DFT results

formula  space group  case  theory  remark  result  experiment
orthorhombic HfTa3O8  #71  -  PBE  -  density 9.625 g/cm³; mean distance to the nearest neighbour 2.037 Å; lattice constant a 6.026 Å; lattice constant b 6.915 Å; lattice constant c 7.033 Å; mean distance from the Ta site to its 6 nearest neighbours 2.058 Å  -
Sn2Si3  R-3m  on the lattice of Ge2Si3  r2SCAN  -  calculated band gap 0.0 eV  -
triclinic SiO2 (silicon(IV) oxide)  #1  (001) biaxial strain, ε = +0.5%  PBEsol  -  calculated smallest direct gap 5.687 eV  unstrained SiO2 (P42/mnm): optical gap 8.75 eV (single crystal, 290 K, optical absorption threshold)
trigonal MgCoO2  #156  -  rigid-ion Morse (force field)  not the ground state  lowest optical phonon at the zone centre (negative if imaginary) 136.0 cm⁻¹  -
Ba2EuInP3  Pnma  -  PBE+U  -  largest spin moment on one atom 6.730 μB  -
ilmenite cadmium metastannate  -  +1.6% [0001] uniaxial strain  PET-OMAD-S+D3(BJ) (machine-learned potential)  -  volume 13 Å³/atom  -
L12 AuCu3  #221  pressurized to 8 GPa  r2SCAN  -  density of states within about 0.2 eV of the Fermi level 0.237 states/eV per atom  -
trigonal In2PAs  #156  P3m1-ordered, unlike-pair fraction 38%  PBEsol  -  density 5.203 g/cm³; mean distance to the nearest neighbour 2.575 Å; lattice constant a 4.222 Å; lattice constant c 27.75 Å  -
orthorhombic SnTiO2Se  #25  -  PBEsol  -  lattice constant a 3.678 Å; lattice constant b 5.081 Å; lattice constant c 4.592 Å; density 5.370 g/cm³; mean distance to the nearest neighbour 2.125 Å; shortest distance from Se to its first shell of neighbours 2.576 Å  -
orthorhombic ScNbSiGe  #26  -  SevenNet-l3i5 (machine-learned potential)  -  shear modulus (Hill average) 57.92 GPa; Young's modulus (Hill average) 153.2 GPa  -
AgF  I4/mmm  on the lattice of HgF  rev-vdW-DF2  -  density of states within about 0.2 eV of the Fermi level 0.774 states/eV per atom; mean Fermi velocity 1.136 10⁵ m/s  -
HgZnSSe  P3m1  -  PBEsol  without LO-TO splitting  highest zone-center phonon 273 cm-1  -